First-principles data

formula & space group & method & remark & volume [Å³/atom] & expt. \\
\hline
Sn3Ti2Se10 & C2/m, #12 & r2SCAN+D3(BJ) & - & 24.7 & - \\
CrMoW2N4 & P-6m2, #187 & PBEsol & - & 9.4 & - \\
TiSi2C3 & P3m1, #156 & PET-MAD-S 1.6+D3(BJ) (machine-learned potential) & - & 11.1 & - \\
Cu3Al5 & C2/m & r2SCAN & - & 13.9 & - \\
Mg2PtAg3 & P2/m & MACE-MPA-0 (machine-learned potential) & - & 17.6 & - \\
GaMnZr2Hf3Sb2 & Amm2, #38 & vdW-DF2 & - & 22.8 & - \\
Cr3HfC2N2 & P-1, #2 & HSEsol & - & 8.9 & - \\
GaRuCaSr & Pm, #6 & HSE03 & - & 31.2 & - \\
Rh2NiAl3 & P4/mmm & HSE12s & - & 12.5 & - \\
Bi3Se4 & R-3m, #166 & r2SCAN+D3(BJ) & - & 29.1 & volume = 29.67 Å³/atom (diffraction) \\
Cs4RuO4 & I4/m & MACE-MPA-0 (machine-learned potential) & not the ground state & 25.3 & - \\
CuAgNi6 & P-1, #2 & EAM (force field) & - & 12.0 & - \\
SnHgNa2Se4 & I-4, #82 & PBEsol & - & 30.4 & - \\
Al5RuCuCo2Pt & Cm, #8 & r2SCAN & - & 13.8 & - \\
Cu2RbI3 & Pnma, #62 & SevenNet-l3i5 (machine-learned potential) & - & 36.0 & - \\
Cs2ZnSi & Cmcm & PBEsol & - & 36.0 & - \\